DFT results

Q: What does PBEsol give for cubic beryllium cadmium sulfide (Be₃CdS₄) (P4̄3m) (on the lattice of Be3ZnS4)?
A: The calculated band gap Eg is 2.98 eV.

Task: estimate the MN15 result for CrGaF6 (P-3).
Answer: magnetic moment per atom 0.38 μB/atom

Task: estimate the HSE06 result for tetragonal uranium nickel germanide (UNi₂Ge₂) (I4/mmm) (+3% biaxial strain in the (100) plane).
Answer: calculated band gap Eg 0.00 eV
Experimentally, unstrained UNi2Ge2 (ThCr2Si2 type, I4/mmm) has a band gap of 0 eV (a metal, no gap).

Q: What does PBEsol give for tetragonal gallium aluminum phosphide (GaAlP₂) (P4̄m2) (at 2 GPa)?
A: The average volume per atom is 19.8 Å³/atom.

Task: estimate the AM05 result for orthorhombic cesium rhenium oxide (Cs₃ReO₄) (Imm2) (remark: doubtful).
Answer: conduction-band effective mass 1.75 m_e

Q: What does r²SCAN give for orthorhombic intermetallic HfCuSn (Pnma)?
A: The reflectance at 589 nm is 47.41 %, the 589 nm refractive index is 3.442, the extinction coefficient k at 589 nm is 2.539, the 193 nm refractive index is 1.579 and the extinction coefficient k at 193 nm is 2.557.

Q: What does PBEsol give for cubic lithium ruthenium carbide (LiRu₃C) (Pm3̄m)?
A: The crystal density is 8.570 g/cc, the mean distance to the closest neighbouring atom is 2.148 Å, the lattice parameter a is 3.967 Å and the mean bond length between the Ru site and its 2 nearest neighbours is 1.983 Å.

Task: estimate the MS-B86bl result for monoclinic lithium titanium oxide (LiTi₃O₆) (Cm).
Answer: mean density of states in a window of roughly ±0.2 eV centred on EF 0.300 states/eV per atom, spin polarization ratio near the Fermi energy 96.98 % and highest spin moment of any atom 0.403 μB

Q: What does r²SCAN give for trigonal CsKGe₂Sb₂ (P3m1) (on the lattice of CsKGe2As2)?
A: The onset energy of strong light absorption (abs. coeff. 10/μm) is 2.046 eV, the reflectance at 589 nm is 37.31 %, the 589 nm refractive index is 4.069, the extinction coefficient k at 589 nm is 0.516, the 193 nm refractive index is 1.036 and the extinction coefficient k at 193 nm is 2.020.

Task: estimate the r²SCAN result for C13H11Br2N2Sb (Cm) (remark: doubtful).
Answer: conduction-band effective mass 3.57 m_e

Task: estimate the HSE06 result for monoclinic C₄H₇BrClNS₂ (Cc) (remark: doubtful).
Answer: hole conductivity effective mass (directional harmonic mean) 7.427 m_e

Q: What does rVV10 give for monoclinic C₁₂H₁₂S₄ (P2₁/c) (at 2 GPa) (remark: doubtful: the cell isn't fully relaxed)?
A: The lowest zone-center optical phonon frequency (negative if imaginary) is 24.17 cm^-1.

Task: estimate the HSE06 result for tetragonal intermetallic Nb₃Ru₄Cu (I4/mmm).
Answer: mean density of states in a window of roughly ±0.2 eV centred on EF 0.194 states/eV per atom

Q: What does HSE06 give for orthorhombic calcium gadolinium selenide (CaGd₃Se₄) (Cmmm) (remark: not the ground state)?
A: The magnetic moment per atom is 2.74 μB/atom.

Q: What does MACE-MPA-0 (machine-learned potential) give for Co2Ni2Cu3 (Imm2)?
A: The bulk modulus B is 167 GPa.

Task: estimate the r²SCAN result for monoclinic strontium lutetium niobium oxide (Sr₂LuNbO₆) (C2/m) (remark: doubtful).
Answer: conduction-band effective mass 0.83 m_e

Task: estimate the PBEsol result for monoclinic intermetallic CoAg₂Cu₂Al₅ (Cm).
Answer: formation energy from the elements -0.20 eV atom⁻¹

Q: What does PBEsol give for TiAl3-type Pd₃In (I4/mmm)?
A: The bulk modulus B is 173 GPa.

Q: What does GW (G₀W₀@PBE) give for Si (C2/m)?
A: The calculated Eg^dir is 1.061 eV.
As measured, Si (Fd-3m) has a smallest direct gap of 3.29 eV (single crystal, 300 K, low-field Schottky-barrier electroreflectance).

Q: What does OFR2 give for MoW6Al (P4/mmm)?
A: The mean density of states in a window of roughly ±0.2 eV centred on EF is 0.587 states/eV per atom.

Task: estimate the rSCAN result for trigonal sodium barium vanadium fluoride (NaBaVF₆) (P312) (+1% biaxial strain in the (0001) plane, other dimensions held).
Answer: highest spin moment of any atom 1.822 μB

Task: estimate the r²SCAN result for rhombohedral Be₂Hg₃Se₂Te₃ (R3m) (remark: doubtful: the gap is so narrow that the bands may be crossed or inverted).
Answer: calculated band gap Eg 0.04 eV

Q: What does r²SCAN give for rhombohedral lithium zinc arsenide (LiZn₄As₃) (R3̄m)?
A: The average volume per atom is 19.0 Å³/atom.

Q: What does PBEsol give for Mg2CdZn2Se5 (I-4m2)?
A: The bulk modulus B is 55 GPa.

Task: estimate the HSEsol result for Cu4AgAl5 (P4/mmm) (+2.4% uniaxial strain along [110]).
Answer: calculated band gap Eg 0.00 eV

Task: estimate the GFN1-xTB (tight binding) result for orthorhombic intermetallic Nb₁₁Ta (Cmmm) (at 3 GPa).
Answer: average volume per atom 18.4 Å³/atom

Q: What does MS-PBEl give for triclinic C₂₀H₁₂N₄NiS₈ (P1̄) (at 4 GPa)?
A: The magnetic moment per atom is 0.02 μB/atom.

Task: estimate the PBEsol result for orthorhombic intermetallic ZnSnBi₂ (Pmmn).
Answer: formation energy from the elements 0.11 eV atom⁻¹

Task: estimate the PBEsol result for tetragonal intermetallic MnPdGa₂ (P4/mmm) (remark: not the ground state).
Answer: bulk modulus B 156 GPa

Task: estimate the PBEsol result for rhombohedral potassium thulium selenide (KTmSe₂) (R3̄m).
Answer: mean density of states in a window of roughly ±0.2 eV centred on EF 2.253 states/eV per atom, mean carrier speed at the Fermi energy 0.559 10⁵ m/s, spin polarization ratio near the Fermi energy -90.40 % and highest spin moment of any atom 1.587 μB

Task: estimate the HSE06+D3(BJ) result for orthorhombic Sb₂S₃.
Answer: calculated Eg^dir 1.981 eV
Experimentally, it has a smallest direct gap of 1.72 eV (single crystal, direct, optical absorption).

Task: estimate the MACE-MPA-0 (machine-learned potential) result for rhombohedral sodium scandium telluride (NaScTe₂) (R3̄m) (on the lattice of NaLuTe2).
Answer: GH 16.16 GPa, Hill-averaged Young's modulus 39.43 GPa, elastic stiffness constant C11 56.64 GPa, elastic stiffness constant C12 12.21 GPa, elastic stiffness constant C13 11.09 GPa and elastic stiffness constant C33 34.61 GPa